| Compound | Space group | Theory | Result |
|---|---|---|---|
| Sc4Sb3Se(010) surface | Cmmm | r²SCAN | r2SCAN molecular adsorption energy of H2 -0.18 eV |
| Na2Mg5(PO4)4 | P-1 | a hybrid's calculation of manganese's light (HSE06 ΔSCF on r2SCAN+U's structure, scaled to measurement) | photon energy of Mn(II) emission 1.904 eV |
| ZrAu | P4/mmm | r2SCAN+rVV10 | crystal density 12.35 g/cm^3; E_hull (compound itself excluded from the hull) 74 meV per atom; cohesive energy 5.42 eV/atom; N(E_F) 0.85 per eV per atom |
| ordered Cd0.2Zn0.8S(11-20) surface | R3m | r2SCAN+rVV10 | IE (semilocal DFT) 6.08 eV; CBM depth below vacuum (semi-local functional) 4.00 eV |